Calculated properties

Formula  Symmetry  System  Theory  Calculated energy band gap [eV]  measured
cubic TiSrO₃  -  -  mBJ  2.84  band gap = 3.3 eV (cubic perovskite, indirect, approximate)
A-type Y2O3  P-3m1  +1% biaxial strain in the (0001) plane  HSE06@PBE  5.83  unstrained Y2O3 (cubic, Ia-3): band gap = 5.6 eV
rhombohedral CoFe  R3̄m, rhombohedral  -  LDA  0.00  CoFe (phase not stated): band gap = 0 eV (metallic, no gap)
HfZrAlN3  P3m1  on the lattice of HfZrCrN3  HSEsol  0.00  -
orthorhombic PtSi  Pnma  -2.4% biaxial strain in the (001) plane  PBE  0.00  unstrained PtSi (B31, Pnma): band gap = 0 eV (a metal, no gap)
NiAs-type AlAs  P63/mmc  -  PBE  0.00  AlAs (cubic, F-43m): band gap = 2.16 eV (indirect)
cubic HgTa₃  Pm3̄m, cubic  -  PBE  0.00  -
tetragonal Ti₂SrBaO₆  P4/mmm, tetragonal  -0.5% [001] uniaxial strain  PBE0  4.02  Ti2SrBaO6 (alloy, Pm-3m): band gap = 3.46 eV (film, optical absorption edge)
calcite-type CdCO₃  -  (101̄0) in-plane biaxial strain of -1.2%  HSE06@PBE  4.42  -
orthorhombic Mo₃TaS₈  Pmm2, orthorhombic  -  LDA  0.00  -
trigonal InBNP  P3m1, trigonal  same cell size and shape as GaBNP  HSE06  1.20  -
tetragonal Al₂CoW  P4/mmm, tetragonal  -  SCAN  0.00  -
cubic WTi  Pm3̄m, cubic  (001) in-plane biaxial strain of +0.5%  PBEsol  0.00  -
trigonal In₆As₂PSb₃  P31m, trigonal  -  HSE06  0.00  -
WSe₂  -  sheet, biaxially strained in plane by -0.5%  WC  1.59  -
hexagonal La2O3  P-3m1  -1% uniaxial strain along [0001]  GW (G0W0@PBEsol)  5.41  unstrained La2O3 (P-3m1): band gap = 6.0 eV
monoclinic MoWSi₄  P2, monoclinic  (010) in-plane biaxial strain of -1.6%  LDA  0.00  -
hexagonal Ge₃Si₃N₈  P6̄, hexagonal  (0001) in-plane biaxial strain of -1.6%  HSE06@PBE  4.91  -
trigonal Sn₃S₅Se  P3m1, trigonal  -  PBE0@PBE  2.18  -
tetragonal Co₂NI  P4̄m2, tetragonal  -  r2SCAN  0.00  -
rhombohedral Zr₂Hf₂C₃N  R3m, rhombohedral  -0.75% [0001] uniaxial strain  PBE  0.00  -
orthorhombic NiHfSi₄  Amm2, orthorhombic  at 4 gigapascals  MS2  0.00  -
trigonal AlIn₂Sb₂As  P3m1, trigonal  (0001) in-plane biaxial strain of +1.2%  PBE0  0.00  -
monoclinic Cd₃Se₃O₁₀  P2₁, monoclinic  -4.5% equibiaxial strain in (010), other strain components zero  PBEsol  3.18  unstrained Cd3Se3O10 (P21): band gap = 4.39 eV (298 K, UV-vis diffuse reflectance)